First-principles data

| Crystal | Space group | Case | Functional | Remark | Result | experiment |
|---|---|---|---|---|---|---|
| SrRhSn | P4/nmm, #129 | - | hybrid DFT (HSE06) | - | incompressibility 53 GPa | - |
| CaNi₂Si | R-3m, #166 | - | DFT (PBEsol) | - | incompressibility 89 GPa | - |
| BaO₄Br₂ | Ccce, #68 | - | BLYP+D3(BJ) | - | transverse sound velocity vt of the polycrystalline aggregate 1.814 km s⁻¹; elastic-constant Debye temperature TD 225.0 K | - |
| La6IrO12 | R-3 | +2.4% uniaxial strain along [0001] | MACE-MPA-0+D3(BJ) (machine-learned potential) | - | softest optical mode frequency at q = 0 (negative if unstable) 83.66 1/cm | - |
| B11 TiAg | - | shear strain of +1.2% between the [100] and [001] directions | hybrid DFT (HSE06) | - | softest optical mode frequency at q = 0 (negative if unstable) 87.69 1/cm | - |
| Ca2SiO4 | Fddd | - | DFT (LDA) | - | average volume per atom 12.5 Å3/atom | Ca2SiO4 (P21/c): volume 12.38 Å³/atom (diffraction) |
| SrVF₆ | R-3m, #166 | - | DFT (r2SCAN) | - | mass density 4.144 g/cm³; nearest-neighbor distance averaged over all atoms 1.941 Å; unit-cell edge length a 7.150 Å; unit cell dimension c 6.858 Å; average distance from the Sr site to its 12 nearest neighbors 2.708 Å | - |
| A15 V3Au | Pm-3n | -1.2% biaxial strain in the (001) plane | MACE-MPA-0 (machine-learned potential) | - | E_strain 2.009 meV per atom; direction-averaged in-plane stress σip (positive for tension) -2.327 GPa | - |
| MgCd2Zn2Se5 | Imm2 | - | DFT (r2SCAN) | - | formation energy per atom -0.92 eV atom⁻¹ | - |
| FeCo₂Ga₄ | I4/mmm, #139 | - | DFT (LDA) | doubtful: it includes the strain energy of another functional's geometry | formation energy per atom -0.30 eV atom⁻¹ | - |
| NiGeF₆ | R-3, #148 | - | LDA+U | - | largest on-site spin moment 1.832 Bohr magnetons | - |
| γ-Si3N4 | Fd-3m | +2% biaxial strain in the (111) plane | MACE-MPA-0 (machine-learned potential) | - | average volume per atom 8.8 Å3/atom | unstrained Si3N4 (P63/m): volume 10.39 Å³/atom (150 K, diffraction) |
| Si₃GeTe₄I₄ | P1, #1 | biaxially strained by -1.5% in the (010) plane | r²SCAN+rVV10 | - | calculated lowest direct band-gap energy E_dir 0.948 eV | - |
| GeTaSi2C3Sn | Cm | - | DFT (r2SCAN) | without LO-TO splitting | top zone-centre optical mode 770 1/cm | - |
| LaNiRuSi₂ | I-4m2, #119 | in the LaNiRuGe₂ lattice | DFT (r2SCAN) | without LO-TO splitting | top zone-centre optical mode 367 1/cm | - |
| Si₂Ge₃ | R3m, #160 | - | DFT (PBEsol) | - | formation energy per atom 0.02 eV atom⁻¹ | - |
| NiSn₄ | Fmmm, #69 | - | hybrid DFT (HSE06) | - | N(E) within ~0.4 eV of EF 0.386 states/eV per atom | - |
| W₃Mo₃Al₂ | R32, #155 | - | DFT (r2SCAN) | - | average volume per atom 15.2 Å3/atom | - |
| TiNbRu₂ | P4/mmm, #123 | - | DFT (r2SCAN) | - | N(E) within ~0.2 eV of EF 0.950 states/eV per atom; Fermi-surface average of vF 3.340 10⁵ m/s | - |
| Ca2AuSb | P4/mmm | - | DFT (r2SCAN) | - | formation energy per atom -0.95 eV atom⁻¹ | - |
| VW₃CN₃ | Pmm2, #25 | - | r²SCAN-L | - | formation energy per atom -0.53 eV atom⁻¹ | - |
| BaBi₂S₄ | R-3m, #166 | - | rVV10 | - | me* 0.29 m_0 | - |
| Au₂CdSiSeTe₃ | Cm, #8 | - | DFT (r2SCAN) | - | formation energy per atom -0.18 eV atom⁻¹ | - |
| Sc₃HF₂Br₃I₃ | Cm, #8 | - | rVV10 | doubtful | me* 1.02 m_0 | - |